r2SCAN run on La2AsTe (P4/mmm), (110) slab, slab thickness = 15.6 Å finished: nearest-neighbor distance averaged over all atoms = 3.093 Å, film thickness measured between the outermost atomic centers = 13.30 Å, minimum interatomic distance = 2.928 Å
r2SCAN run on PtPdSi2 (P21/m), (010) slab, slab thickness = 5.3 Å finished: surface energy σ = 1.5 J m⁻²
SevenNet-0 (machine-learned potential) run on Hf4TiVN4 (Cm) finished: polycrystalline shear modulus in the Voigt-Reuss-Hill approximation = 74.21 GPa, Hill-averaged Young's modulus = 198.4 GPa, max. Γ phonon freq. (computed cell) = 558.1 1/cm, enthalpy of mixing ΔH_mix from the C2/m end members Hf2TiN2 and Hf2VN2 = 5.161 meV atom⁻¹, polycrystalline Poisson's ratio ν (Hill average) = 0.337, aggregate compressional wave velocity VP = 5.209 km/s
r2SCAN+D4 run on SrCaO4 (C2/m), (010) surface, 7.1 Å film finished: conduction band minimum below the vacuum level = 1.2 eV
r2SCAN run on Ti3InN (Pm-3m), Rh incorporated on the Ti sublattice (RhTi), 1/24 substitution (remark: doubtful: the moment doesn't fit the electron count, so bands are partly filled on this k-mesh) finished: total spin moment per cell = 2.835 Bohr magnetons, highest spin moment of any atom = 0.527 Bohr magnetons
HSE12s run on MoTlOCl4 (C2) finished: net magnetic moment μ = 0.1 μB/atom
r2SCAN+D3(BJ) run on AuAsO4 (I-4), (100) slab, slab thickness = 15.1 Å finished: E_vac − E_VBM = 8.2 eV
PBEsol run on Co2Hf3Ge4 (C2/m) finished: density of states N(E) averaged over approximately EF ± 0.2 eV = 0.593 states/eV per atom, polycrystalline shear modulus in the Voigt-Reuss-Hill approximation = 73.47 GPa, Hill-averaged Young's modulus = 190.8 GPa, polycrystalline Poisson's ratio ν (Hill average) = 0.299, aggregate compressional wave velocity VP = 4.802 km/s, transverse wave speed cT in a polycrystalline solid = 2.572 km/s
r2SCAN run on La5P4Sb (C2/m), (100) slab, slab thickness = 6.2 Å finished: workfunction = 2.9 eV
HSE06 run on Nb5SiAs2 (C2/c), neutral As-on-Si antisite defect (AsSi), cell size N_atoms = 32 finished: density of states N(E) averaged over approximately EF ± 0.4 eV = 0.434 states/eV per atom
TM run on TaNbGe4 (C2/m), (110) surface, 9.4 Å film finished: density of states N(E) averaged over approximately EF ± 0.2 eV = 0.551 states/eV per atom
AM05 run on SrAuAg (Pnma), Ca substituting for Sr, 1 in 8 (remark: doubtful: it includes the strain energy of another functional's geometry) finished: substitution energy = 0.1 eV
r2SCAN+rVV10 run on GaB2P3 (Cm), neutral P vacancy (site 1 of 6), 24-atom cell finished: total spin moment per cell = 1 Bohr magnetons, highest spin moment of any atom = 0.313 Bohr magnetons
MACE-MPA-0 (machine-learned potential) run on TaW3 (P4/mmm), Mo substituting for W (next to 8 W), 1 in 24 finished: substitution energy = 0.0 eV
PET-OMAD-S (machine-learned potential) run on SrCa3Ru2Ga2 (Cm) finished: formation energy from the elements = -0.2 eV/atom
rVV10 run on CrPSe4 (P-1), neutral Se vacancy (VSe) (site 2 of 4), 36-atom cell, μi = μi(pure element) finished: E_form = 0.8 eV
r2SCAN+D3(BJ) run on TaMoReSe6, Br incorporated on the Se sublattice (BrSe) (next to 1 Mo and 2 Re) in a sheet, 1/18 substitution (remark: doubtful) finished: conduction band minimum below the vacuum level = 4.1 eV
PET-OMAD-S (machine-learned potential) run on Ba2CaWO6 (Fm-3m) finished: volume = 15 A^3/atom; vs measured: Ba2CaWO6 (I4/m): volume = 14.76 Å³/atom (diffraction)
PBEsol run on Mg4Ag4Zn7Ga (Immm), middle pair (remark: doubtful) finished: defect–defect interaction energy (negative if attractive) = -0.005 eV
r2SCAN+D3(BJ) run on ZrTaMo2S8 (P-6m2), As incorporated on the S sublattice (AsS) (site 1 of 4), 1/32 substitution finished: a = 3.292 Å, cell parameter along the c axis = 24.72 Å, mean dopant–neighbour distance over the 3 closest atoms = 2.748 Å, per-atom volume change ΔV/V0 = 0.050 %
r2SCAN+SOC run on YRh2B2C (I4/mmm), (100) slab, slab thickness = 9.4 Å finished: workfunction = 4.2 eV
HSE12s run on Zr2Ru3PdSi3 (Amm2), (010) surface, 16.3 Å film (remark: doubtful: it includes the strain energy of another functional's geometry) finished: surface energy σ = 2.5 J m⁻²
MACE-MPA-0 (machine-learned potential) run on PtNi2Te3Se3 (R3) (remark: doubtful: it includes the strain energy of another functional's geometry) finished: formation energy from the elements = -0.3 eV/atom
optB88-vdW run on Hf2Ti3Ge4 (P21/c), (100) slab, slab thickness = 12.9 Å finished: workfunction = 5.0 eV
PBEsol run on Ca2Rh4AlSi3 (C222), As incorporated on the Si sublattice (AsSi) (4-fold site), 1/9 substitution (remark: doubtful: it relaxed to a cell whose proportions differ from the given one's by over 8%) finished: density of states N(E) averaged over approximately EF ± 0.4 eV = 0.440 states/eV per atom
HSE12s run on YAu2Si2 (I4/mmm), neutral Au self-interstitial (Au_i), cell size N_atoms = 25 finished: density of states N(E) averaged over approximately EF ± 0.4 eV = 0.215 states/eV per atom
DD-RSH-CAM run on K2MoO3S (P-1), F incorporated on the S sublattice (FS), 1/4 substitution finished: calculated energy gap between occupied and unoccupied states = 4.334 eV, total spin moment per cell = 1 Bohr magnetons, highest spin moment of any atom = 0.437 Bohr magnetons
HLE17 run on 2H-SiC (P63mc), Re incorporated on the Si sublattice (ReSi), 1/36 substitution finished: total spin moment per cell = 1 Bohr magnetons, highest spin moment of any atom = 0.821 Bohr magnetons
HSE06 run on BaIn2O4 (P21/m) finished: calculated band gap = 3.7 eV; vs measured: BaIn2O4 (monoclinic, P21/c): band gap = 2.8 eV (powder, diffuse reflectance)
PBEsol run on V2MnPd6 (C2/m) (remark: doubtful) finished: volume = 14 A^3/atom
PET-OMAD-S (machine-learned potential) run on ScSeS (C2/m), (110) slab, slab thickness = 14.5 Å finished: surface energy σ = 0.7 J m⁻²
LDA run on Sc3Co2In4 (P-6), neutral Co-on-Sc antisite defect (CoSc), cell size N_atoms = 27 finished: density of states N(E) averaged over approximately EF ± 0.4 eV = 0.749 states/eV per atom, DOS spin polarization near EF = -15.92 %, total spin moment per cell = 3.561 Bohr magnetons, highest spin moment of any atom = 1.579 Bohr magnetons